First-principles data

Formula & Space group & Case & measured & Method & Remark & Result \\
\hline
monoclinic MnTlNaO$_{2}$ & P2$_{1}$/c, #14 & - & - & PBE+U & - & maximum spin magnetic moment on a single atom 4.500 μB \\
monoclinic CrLaKO$_{3}$ & C2, #5 & biaxially strained by +2.4% in the (001) plane & - & BLYP & - & maximum spin magnetic moment on a single atom 2.543 μB \\
spinel Co$_{2}$MgO$_{4}$ & - & - & - & DFT (r2SCAN) & - & maximum spin magnetic moment on a single atom 0.000 μB \\
monoclinic Cr$_{3}$KO$_{8}$ & C2/m, #12 & FM & - & rSCAN & - & maximum spin magnetic moment on a single atom 1.833 μB \\
rhombohedral Ti$_{2}$SrB$_{2}$O$_{7}$ & R32, #155 & under uniaxial strain of +3% in the [11-20] direction & - & LDA+U & - & maximum spin magnetic moment on a single atom 0.950 μB \\
rhombohedral FeBiO$_{3}$ & R3c, #161 & - & ordered moment = 3.9 μB (for Fe, give or take 0.2, including the spin that spreads onto neighbouring oxygen, at 5 K, by inelastic neutron scattering, on a single crystal) & PBE+U & not the ground state & maximum spin magnetic moment on a single atom 4.453 μB \\
rhombohedral GaFe$_{3}$O$_{6}$ & R3, #146 & - & - & DFT-PBEsol & - & maximum spin magnetic moment on a single atom 3.736 μB \\
Li3BiFe2O6 & C2/m & - & - & PBE+U & - & maximum spin magnetic moment on a single atom 4.250 μB \\
orthorhombic Co$_{4}$EuKP$_{4}$ & Cmmm, #65 & - & - & PBE+U & - & maximum spin magnetic moment on a single atom 6.730 μB \\
layered perovskite MnK$_{2}$F$_{4}$ & - & - & ordered moment = 4.54 μB (K2NiF4 type, single crystal, for Mn, 4.2 K, neutron scattering) & rev-vdW-DF2+U & - & maximum spin magnetic moment on a single atom 4.637 μB \\
orthorhombic SnFeCu$_{2}$S$_{4}$ & Fmm2, #42 & under uniaxial strain of +1.5% in the [100] direction & - & DFT-PBEsol & - & maximum spin magnetic moment on a single atom 2.990 μB; total energy per atom referenced to zero strain 1.048 meV atom⁻¹; tension-positive uniaxial stress 1.240 GPa \\
MnPSe3 & R-3 & - & ordered moment = 4.74 μB (for Mn, 4.2 K, neutron powder diffraction) & LDA+SOC & - & maximum spin magnetic moment on a single atom 4.113 μB \\
tetragonal Cr$_{4}$K$_{2}$O$_{9}$ & P4$_{2}$/m, #84 & - & - & PBE+U & - & maximum spin magnetic moment on a single atom 2.130 μB \\
monoclinic MnPS$_{3}$ & C2/m, #12 & under biaxial strain of +1% in the (001) plane, other dimensions fixed & unstrained MnPS3 (C2/m): ordered moment = 4.43 μB (for Mn, by neutron diffraction) & vdW-DF & - & maximum spin magnetic moment on a single atom 4.391 μB \\
monoclinic Cr$_{2}$CuO$_{3}$ & C2/m, #12 & - & - & DFT-PBEsol & - & maximum spin magnetic moment on a single atom 3.275 μB \\
CaV2O5 & Pmmn & - & - & DFT (r2SCAN) & - & maximum spin magnetic moment on a single atom 1.010 μB \\